First-principles data

## calcium silver zinc phosphide (Ca$_3$Ag$_2$Zn$_2$P$_4$) (space group P-3m1)
r2SCAN+rVV10 results
formation energy: -0.82 eV per atom

## Se$_6$BrCl$_2$ (space group Cm)
r2SCAN+rVV10 results
formation energy: -0.13 eV per atom

## α-Na$_3$AlF$_6$
the RPA on the volume (on PBEsol's orbitals) results
equilibrium volume V$_0$ within the random phase approximation (RPA): 11.70 Å³ per atom
measured: volume = 11.72 Å³/atom (diffraction)

## iron oxide (FeO$_2$) (space group R3)
r²SCAN results
density: 4.89 g/cm³
decomposition energy ΔE$_d$ (compound minus competing phases): 85 meV per atom
cohesive energy E$_c$: 4.78 eV per atom

## beta-WSi$_2$
r²SCAN results
volume per atom: 13.3 Å³ per atom
measured: WSi2 (I4/mmm): volume = 13.48 Å³/atom (diffraction)

## intermetallic HfIr$_3$ (space group P6$_3$/mmc)
r²SCAN results
G: 164 GPa
elastic modulus (E): 415 GPa

## Rb$_3$Lu(O$_2$)$_3$ (space group P6$_3$/m)
r²SCAN results
density: 4.24 g/cm³
decomposition energy ΔE$_d$ (compound minus competing phases): 213 meV per atom
cohesive energy E$_c$: 3.89 eV per atom

## dolomite CaMg(CO$_3$)$_2$ (space group R-3)
AFQMC on cohesion (with the RPA's size correction) results
AFQMC cohesive energy: 5.84 eV per atom
correlation share of E$_{coh}$: 33 %

## intermetallic Ti$_9$Rh$_7$ (space group Pm-3m)
PBE results
volume per atom: 15.1 Å³ per atom

## CsLiSO4 (space group Pna21)
DD-r2SCANH with spin-orbit coupling results
calculated band gap: 10.01 eV

## BaMnPb (space group P4/nmm)
r²SCAN results
density: 6.85 g/cm³
cohesive energy E$_c$: 3.15 eV per atom
D(E$_F$): 0.066 per eV per atom

## potassium copper fluoride (K$_2$CuF$_4$) (space group P2$_1$/c)
r²SCAN results
density: 3.21 g/cm³
decomposition energy ΔE$_d$ (compound minus competing phases): 33 meV per atom
cohesive energy E$_c$: 3.83 eV per atom
measured: K2CuF4 (I4/mmm): density = 3.29 g/cm³